DFT results

| Compound | Space group | Case | Theory | Remark | Result | lab value |
|---|---|---|---|---|---|---|
| O3-type NaCrS2 (11-20) | - | 7.1 Å film | BLYP | doubtful: it includes the strain energy of another functional's geometry | surface energy γ 0.61 J m⁻² | - |
| rock-salt NaF (001) | Fm-3m | 7.0 Å film | SevenNet-l3i5 (machine-learned potential) | - | surface energy γ 0.27 J m⁻² | - |
| InGaZnO4 | Imma | - | PBEsol | - | average volume per atom 11.6 Å³ per atom | - |
| HfSn2Te3S2Se | - | sheet | PBE | - | ⟨d_NN⟩ 2.683 Å; thickness t measured between outermost atomic centres 3.555 Å; unit-cell edge length a 3.821 Å; b-axis lattice constant 20.97 Å; mean separation ⟨d⟩ between sulfur and its 3 closest neighbors 2.625 Å; mean separation ⟨d⟩ between tellurium and its 3 closest neighbors 2.963 Å | - |
| half-Heusler LuPtBi (110) | - | 11.8 Å film | optB88-vdW | - | E_vac − E_F 4.07 eV | - |
| Nb2Cr2CN | P4mm | titanium on the chromium site (Ti_Cr) (next to 1 C), 1 in 8 | PBE | - | D(E) averaged from about 0.4 eV below to about 0.4 eV above E_F 0.491 states/eV per atom | - |
| FeCo2Ni2 | C2/m | - | RPBE | - | magnetization M 1.42 μB per atom | - |
| TiNiSi2 (001) | Pmmn | 9.7 Å film | PBEsol | - | surface energy γ 1.37 J m⁻² | - |
| γ-Ge3N4 | Fd-3m | - | PBEsol0 | - | calculated largest gap near E_F 4.040 eV; calculated E_gap (HOMO-LUMO) 4.040 eV | - |
| α-SnO | P4/nmm | sheet, 4 layers | PBE+D3(BJ) | - | calculated bandgap energy 0.28 eV | SnO (P4/nmm): optical gap 4.2 eV (nanostructure, 1 layer, electron energy-loss onset) |
| CdZn3O4 | Cm | neutral oxygen monovacancy (V_O) (site 8 of 8), 32-atom cell, from the pure elements | MACE-MPA-0 (machine-learned potential) | - | formation energy E_f 3.70 eV | - |
| SnSb2Te4 | R-3m | - | HSE06 | - | calculated bandgap energy 0.29 eV | - |
| PtPdSi2 | Pmn21 | - | PBEsol | - | D(E) averaged from about 0.4 eV below to about 0.4 eV above E_F 0.278 states/eV per atom | - |
| HfSnS4 | C2/m | sheet, 2 layers | PBE+D3(BJ) | - | cleavage energy E_cl 0.35 J m⁻² | - |
| GeC3 | P-4m2 | - | PBE | doubtful: the cell and its end members may not have kept one structure | mixing enthalpy (reference states: C and Ge, both in space group Fd-3m) 858.6 meV per atom | - |
| MnAu4 (110) | I4/m | 13.7 Å film | LDA | - | E_vac − E_F 5.07 eV | - |
| Li2Mg4CoAu (11-20) | R-3m | 6.8 Å film | WC | - | E_vac − E_F 3.42 eV | - |
| Ag2HN | R3m | - | PBE | - | average volume per atom 13.8 Å³ per atom | - |
| Sr2TiSnO6 | I4/m | neutral strontium monovacancy (V_Sr), 30-atom cell, from the pure elements | PBE | - | formation energy E_f 8.61 eV | - |
| SnGe7 | Amm2 | neutral germanium monovacancy (V_Ge) (site 5 of 5), 32-atom cell, Sn-rich | PBE | - | formation energy E_f 2.43 eV | - |
| TiMoSi2 (010) | P-6m2 | 5.8 Å film | PBEsol | - | surface energy γ 2.24 J m⁻² | - |
| CaZnC2O6 | R-3 | Ga substituting for C, 1 in 8 | PBEsol | - | total magnetization of the cell 1 μ_B; highest spin moment of any atom 0.129 μ_B | - |
| InAlAsSb | Pmm2 | - | PBE+D3(BJ) | - | G_Hill 27.56 GPa; VRH Young's modulus 70.67 GPa | - |
| Pb4Te3Se | Pm-3m | - | PBE | - | density ρ 7.835 g/cm3; ⟨d_NN⟩ 3.246 Å; unit-cell edge length a 6.491 Å; mean separation ⟨d⟩ between tellurium and its 6 closest neighbors 3.246 Å; mean separation ⟨d⟩ between selenium and its 6 closest neighbors 3.246 Å | - |